Calculated properties

According to GFN1-xTB (tight binding), fluorite-type CoSi2 in Fm-3m, no. 225 ((110)-plane biaxial strain: -2.25%) has a lowest ω_opt(Γ) (< 0 if imaginary) of 304.3 cm⁻¹.
At the PET-OMat-S (machine-learned potential) level, FeNi3B2 in Fmm2 shows a lowest ω_opt(Γ) (< 0 if imaginary) of 99.40 cm⁻¹.
At the DFT (PBE) level, Ga6 Li1 Pd1 in P4/mmm, no. 123 (in the CePdGa6 lattice) shows a computed band gap of 0.00 eV.
At the DFT (r2SCAN) level, corundum-type Mg4Ta2O9 (remark: doubtful: it includes the strain energy of another functional's geometry) shows an E_form of -3.14 eV/atom.
According to GFN1-xTB (tight binding), Mo2 S1 Se3 in P-6m2, no. 187 ((0001)-plane biaxial strain: -0.5%) (remark: doubtful: it relaxed to a cell whose proportions differ from the given one's by over 8%) has a conduction-band effective mass of 1.53 m_0.
At the LDA (VWN) level, Pb1 Se6 Sn1 Ti2 in P4/mmm, no. 123 (remark: doubtful) shows a N(E) within ~0.2 eV of E_F of 0.496 states/eV per atom.
At the DFT (PBE) level, Co1 F4 Pd1 in Cmmm, no. 65 ((001)-plane biaxial strain: +0.5%) shows an atomic volume of 13.3 Å³ per atom.
At the DFT (PBE) level, Fe1 Mg1 O2 in Pmmm, no. 47 ((001)-plane biaxial strain: -0.5%) (remark: doubtful: the result may have an error that comes from the set-up or the analysis) shows a highest spin moment of any atom of 3.270 μ_B.
At the mBJ level, Ca1 O6 Sn2 Sr1 in P4/mmm, no. 123 shows a conduction-band effective mass of 0.29 m_0.
At the DFT (r2SCAN) level, TaMoN2I2 in P-6m2 shows a N(E) within ~0.2 eV of E_F of 0.661 states/eV per atom.
According to PET-MAD-S 1.6 (machine-learned potential), Be3 S2 Se2 Zn1 in I4/mmm, no. 139 has an E_form of -0.45 eV/atom.
At the PBE+D3 level, Cu1 O2 Sn1 in P4/nmm, no. 129 (remark: doubtful: it includes the strain energy of another functional's geometry) shows an E_form of -0.87 eV/atom.
According to HSE06@PBE, a sheet of GaAsP2 (+0.75% uniaxial strain along a shortest lattice vector) has a computed band gap of 1.11 eV.
According to DFT (PBEsol), As2 Cd2 Eu1 in P-3m1, no. 164 has a ρ_calc of 7.287 g/cm3, a mean NN distance of 2.775 Å, a lattice parameter a of 4.425 Å, a unit-cell edge length c of 7.078 Å and an average distance from the Eu site to its 6 nearest neighbors of 3.059 Å. When it is measured, a = 4.44, c = 7.327 Å (trigonal layered, powder XRD Rietveld refinement).
At the PET-OMat-S (machine-learned potential) level, O10 Ta3 V1 in Pm, no. 6 (-3% axial strain in the [010] direction) shows an atomic volume of 13.6 Å³ per atom.
According to DFT (PBEsol), Ge3 Si5 in Cm, no. 8 (+1% axial strain in the [100] direction) has a conduction-band effective mass of 0.27 m_0.